Computed values

crystal; space group; system; functional; remark; result; measured
tetragonal Cs2MgBr4; I4/mmm, #139; (100) surface, 13.4 Å film; GGA-PBEsol; -; theoretical smallest direct gap 3.719 eV; -
tetragonal Sc5MnCu4; P4/mmm, #123; (110) surface, 4.5 Å film; HISS; -; "density of states within about 0.2 eV of the Fermi level 0.557 states/eV per atom; spin polarisation near the Fermi level 16.40 %; largest spin moment on one atom 4.215 μB"; -
tetragonal CuInTe2; I-42d, #122; Zr_In center, 1 in 10; DD-PBE0; doubtful; theoretical widest gap near the Fermi level 0.588 eV; undoped CuInTe2 (I-42d): band gap 0.96 eV
6R-TaSe2; -; Re_Ta center (site 2 of 2), 1 in 8; GGA-PBEsol; doubtful: it includes the strain energy of another functional's geometry; substitution energy 1.1 eV; -
rhombohedral In2Al3N5; R3m, #160; Pb_In center (site 2 of 2), 1 in 6; GGA-PBEsol; -; "lattice constant a 3.263 Å; lattice constant c 40.88 Å; mean distance from the doped site to its 4 nearest neighbours 2.216 Å; change in volume per atom 1.419 %"; -
monoclinic BaAl4O7; C2/c, #15; -; HSE06; -; "theoretical widest gap near the Fermi level 5.428 eV; theoretical gap between filled and empty levels 5.428 eV"; -
monoclinic Ba2SrB2O6; C2/m, #12; (100) surface, 8.5 Å film; HISS+SOC; -; ionization potential 5.5 eV; -
rhombohedral BaSrSe2O6; R-3, #148; -; HSE06; -; "lattice constant a 5.860 Å; lattice constant c 18.29 Å"; -
tetragonal UIr2Si2; P4/nmm, #129; (100) surface, 8.1 Å film; PBEsol+SOC; not the ground state; "density of states within about 0.2 eV of the Fermi level 1.419 states/eV per atom; largest spin moment on one atom 1.379 μB; largest orbital moment on one atom, in size 2.128 μB"; -
Ca6SeTe5; C2/m; -; r²SCAN; -; volume 32 Å³ per atom; -
tetragonal TiAu12Ag3; P4/mmm, #123; neutral Ti_Ag center (site 1 of 2), 32-atom cell; r²SCAN; -; "density of states within about 0.4 eV of the Fermi level 0.533 states/eV per atom; spin polarisation near the Fermi level 27.38 %; net spin moment of the cell 4.502 μB; largest spin moment on one atom 1.176 μB"; -
monoclinic MgSc2In; C2/m, #12; -; GGA-PBEsol; -; bulk modulus 64 GPa; -
tetragonal Rh5InAl4; P4/mmm, #123; Tl_Al center (site 1 of 2), 1 in 16; r²SCAN+SOC; -; substitution energy 3.5 eV; -
PtTe; R-3m; -; optB88-vdW; -; density of states within about 0.4 eV of the Fermi level 0.468 states/eV per atom; -
In3BP4; Pmm2; -; r²SCAN; -; "hole mass (harmonic mean over directions) 0.175 m_e; shear modulus (Hill average) 39.71 GPa; Young's modulus (Hill average) 101.9 GPa; Poisson's ratio (Hill average) 0.283; longitudinal speed of sound in a polycrystal 5.340 km/s; transverse speed of sound in a polycrystal 2.937 km/s"; -
monoclinic Sr3Au2Sn4; C2/m, #12; -; MACE-MPA-0 (machine-learned potential); -; energy of formation -0.6 eV per atom; -
cubic Mg3Gd; Fm-3m, #225; (110) surface, 7.7 Å film; r²SCAN; not the ground state; surface energy 0.9 J/m²; -
orthorhombic Sc6Ag5Cu; Immm, #71; neutral v_Sc center (next to 6 Ag, 2 Cu and 6 Sc), 24-atom cell; HSE06; -; density of states within about 0.4 eV of the Fermi level 0.626 states/eV per atom; -
monoclinic MgCu5; C2/m, #12; (100) surface, 7.8 Å film; SG4; -; work function 4.4 eV; -
Ag2ZnBr4; P-42m; -; BLYP; -; theoretical band gap 2.0 eV; -
LaOBr; P4/nmm; (101) surface, 14.3 Å film; SevenNet-0 (machine-learned potential); -; surface energy 0.6 J/m²; -
CoAl3; P42/mnm; (100) surface, 9.3 Å film; LDA; doubtful: it includes the strain energy of another functional's geometry; surface energy 2.2 J/m²; -
trigonal Hf6IrSb2; P31m, #157; neutral v_Hf center (14-fold site), 27-atom cell, from the pure elements; r²SCAN; -; defect formation energy 2.8 eV; -
tetragonal WIr2In; P4/mmm, #123; (110) surface, 16.1 Å film; r²SCAN; -; surface energy 2.2 J/m²; -